Simulation summary

## Pd3Mn (Pm-3m), fixed Ni3Mn cell
DFT-PBEsol results
net magnetization: 0.96 μ_B/atom

## TiTa2Al9 (Fmmm)
PET-OMat-S (machine-learned potential) results
bulk elastic modulus: 123 GPa

## Y2GeSiO7 (Cm), +1% biaxial strain in the (010) plane, other dimensions held
HSE06@PBE results
calculated direct gap Eg,dir: 6.066 eV

## ordered PbZr0.5Hf0.5O3 (P4/mmm)
revPBE results
remark: doubtful: it includes the strain energy of another functional's geometry
ΔEf: -2.39 eV/atom

## delafossite CuScO2 (R-3m)
DFT-PBE results
calculated bandgap: 2.34 eV
experiment: optical gap = 3.88 eV (3-layer polytype, powder, UV-vis absorption spectra)

## ordered Hf0.5Zr0.5SiO4 (I-4)
DFT-PBE results
remark: doubtful: it includes the strain energy of another functional's geometry
ΔEf: -3.01 eV/atom

## L12 PdFe3 (Pm-3m), spin-paired calculation
DFT-PBE results
volume per atom: 11.5 A^3/atom
experiment: PdFe3 (Pm-3m): volume = 13.91 Å³/atom (diffraction)

## AgIn2 (I4/mmm), at 1 gigapascals
DFT-PBE results
cell length a: 3.263 angstrom
cell parameter along the c axis: 12.79 angstrom
ρ: 8.229 g/cm3
mean nearest-neighbour (NN) spacing: 3.039 angstrom
min. In–1NN distance: 3.039 angstrom
largest In–ligand distance in the first coordination shell: 3.359 angstrom

## HfIr3Rh3As4 (Amm2), (100) biaxial strain, ε = -2%
rev-vdW-DF2 results
density of electronic states g(E) within roughly 0.4 eV on either side of the Fermi level: 0.526 states/eV per atom
elastic strain energy: 7.826 meV per atom
average in-plane stress (tensile positive): -4.156 GPa

## Ba2PCl (R-3m), +4.5% [1-100] uniaxial strain, lateral dimensions fixed
PET-OMat-S (machine-learned potential) results
elastic strain energy: 11.47 meV per atom
σ (uniaxial, tension positive): 2.195 GPa

## ordered Ca0.5Sr0.5SnO3 (Amm2)
DFT-PBEsol results
min. optical phonon freq. at Γ (imag. as negative): -88.91 cm^-1

## LaLuTa2O8 (C2)
DFT-PBE results
cell length a: 7.103 angstrom
cell parameter along the b axis: 11.21 angstrom
cell parameter along the c axis: 5.124 angstrom
ρ: 8.549 g/cm3
mean nearest-neighbour (NN) spacing: 1.984 angstrom
angle β between the conventional lattice vectors a and c: 130.1 °

## ordered Cd0.25Zn0.75S0.75Se0.25 (P3m1)
Stillinger-Weber (force field) results
min. optical phonon freq. at Γ (imag. as negative): 59.31 cm^-1

## NbRuCoAl (P4mm), +2% uniaxial strain along [001]
DFT-PBEsol results
calculated bandgap: 0.00 eV

## Nb4IrCu3 (P4/mmm)
MACE-MPA-0 (machine-learned potential) results
Hill-averaged shear modulus GH: 49.00 GPa
Hill-averaged Young's modulus: 135.3 GPa
C11: 253.1 GPa
C12: 158.3 GPa
C13: 157.6 GPa
C33: 254.4 GPa

## ordered Mg0.5Zn0.5O (P-4m2), (001) biaxial strain, ε = -2%
DFT-r2SCAN results
calculated bandgap: 2.51 eV
experiment: Mg0.5Zn0.5O (alloy, P63mc): band gap = 4.5 eV (film)

## Sb (Pm-3m)
DFT-PBEsol results
density of electronic states g(E) within roughly 0.2 eV on either side of the Fermi level: 0.470 states/eV per atom
mean Fermi speed: 16.21 10⁵ m/s

## InSnTe2 (P4/mmm)
vdW-DF-cx results
volume per atom: 31.4 A^3/atom

## MnCoPtNi (Pmm2), (100) biaxial strain, ε = +0.5%
DFT-PBEsol results
largest Ni–ligand distance in the first coordination shell: 2.672 angstrom
ε⊥ (normal to the (100) plane): -0.300 %

## ordered Mg0.5Cd0.5Al2O4 (F-43m)
DFT (LDA) results
calculated bandgap: 3.56 eV

## K6CoGe2O8 (P-1)
DFT-r2SCAN results
maximum atom-resolved spin moment: 2.620 μB

## layered hexagonal AlN (P63/mmc)
B3LYP results
calculated direct gap Eg,dir: 5.202 eV
experiment: AlN (F-43m): smallest direct gap = 5.93 eV (film, spectroscopic ellipsometry)

## Sc2O3 (R-3c), +1% uniaxial strain parallel to [0001]
DFT-PBEsol results
min. optical phonon freq. at Γ (imag. as negative): 201.7 cm^-1
mean high-frequency relative permittivity: 4.821
polarization-averaged long-wavelength refractive index: 2.196
signed birefringence (nε − nω): -0.075
experiment: unstrained Sc2O3 (Ia-3): electronic permittivity = 4 (from n squared); unstrained Sc2O3 (cubic, Ia-3): refractive index = 1.9943 (at 589 nm)

## HfZr4O10 (I4/m)
DFT-PBE results
bulk elastic modulus: 238 GPa

## Pt4GeV (P-6m2), (0001) biaxial strain, ε = -1.2%
MACE-MPA-0 (machine-learned potential) results
volume per atom: 15.2 A^3/atom

## Pd3In3Sn2 (R3m), at 6 gigapascals
DFT-PBE results
cell length a: 4.484 angstrom
cell parameter along the c axis: 28.57 angstrom
ρ: 9.021 g/cm3
mean nearest-neighbour (NN) spacing: 2.759 angstrom
min. In–1NN distance: 2.694 angstrom
largest In–ligand distance in the first coordination shell: 3.458 angstrom

## 3R-CaSi2 (R-3m), started as R-3m (form 1)
DFT-PBEsol results
ρλ along the c-axis: 35.05 10⁻¹⁶ Ω m²

## ordered Ta0.5Nb0.5MoS4 (Imm2), (010) biaxial strain, ε = -1%
PBE+D3(BJ) results
volume per atom: 17.7 A^3/atom

## Sr2TaPbO6 (P4/mmm), at 5 gigapascals
DFT-PBEsol results
calculated bandgap: 0.00 eV

## GeSi5C6 (P3m1)
SevenNet-l3i5+D3(BJ) (machine-learned potential) results
ΔEf: -0.19 eV/atom

## Pb2STe (Pmm2), +1.5% biaxial strain in the (100) plane
DFT-r2SCAN results
hole effective mass mh* harmonically averaged over directions: 0.145 mₑ
elastic strain energy: 2.977 meV per atom
average in-plane stress (tensile positive): 1.004 GPa

## MnZn3 (P4/mmm)
DFT-PBEsol results
density of electronic states g(E) within roughly 0.4 eV on either side of the Fermi level: 0.417 states/eV per atom
maximum atom-resolved spin moment: 2.571 μB
experiment: MnZn3 (α): ordered moment = 2.5 μB (for Mn, neutron diffraction)